Computed values

Within MACE-MPA-0 (machine-learned potential), N2 Nb1 Ta1 in No. 187 is found to have a bulk modulus of 404 GPa. Ge3 N8 Si3 in No. 146 ((10-10) biaxial strain, ε = +1%) was studied in PBEsol, where its volume per atom equals 10.6 Å^3/atom. In experiments on unstrained ZrO2 (tetragonal, P42/nmc), the highest zone-centre phonon is 648 cm⁻¹ (powder, Raman spectroscopy). Within PBE, zirconia (ZrO$_2$) in No. 137 ((110) biaxial strain, ε = -1.5%) (remark: without LO-TO splitting) is found to have a highest Γ-point phonon frequency of 639 cm^-1. C1 Ni8 O1 in No. 123 (alternating spin-up and spin-down (100) planes) was studied in PBEsol, where its mass density equals 8.176 g/cm3 and its mean nearest-neighbour (NN) spacing equals 1.979 Å. Within HSE06, Sc2Cl3Br3 in R3 is found to have a calculated minimum direct energy gap of 4.644 eV. Within LDA, Ca1 Cd1 F4 in No. 123 ((100) biaxial strain, ε = +1.6%) (remark: doubtful) is found to have a min. optical phonon freq. at Γ (imag. as negative) of 131.9 cm^-1. half-Heusler ScNiBi in F-43m was studied in r2SCAN, where its volume per atom equals 20.0 Å^3/atom. Mg2 Nb1 O6 Sc1 in No. 25 was studied in PBEsol, where its calculated electronic band gap equals 2.56 eV. Ge6 Si5 Zr1 in No. 156 was studied in PBEsol, where its enthalpy of formation equals 0.12 eV atom⁻¹. Au3Ag2Cu2Al2 in P3m1 was studied in PBEsol, where its volume per atom equals 15.3 Å^3/atom. Within LDA, CdZnSeTe in R3m (+1.5% uniaxial strain along [1-100]) is found to have an elastic strain energy of 1.131 meV per atom and a tension-positive uniaxial stress of 0.901 GPa. Within PBEsol, Au1 Cu5 Sn6 in No. 164 ((10-10) biaxial strain, ε = +1.5%) is found to have a c-axis lattice parameter of 15.46 Å, a mass density of 8.820 g/cm3, a mean nearest-neighbour (NN) spacing of 2.620 Å, a shortest bond length from Cu to its first coordination sphere of 2.506 Å, a d$_{max}$ from Cu to its first coordination shell of 2.713 Å and a strain component in the direction normal to (10-10) of -1.581 %.